Computed values

PBEsol+D3(BJ) predicts that hawleyite (CdS) has an average volume per atom of 24.2 Å³ per atom. When CdS (F-43m) is measured, the volume is 24.81 Å³/atom (diffraction).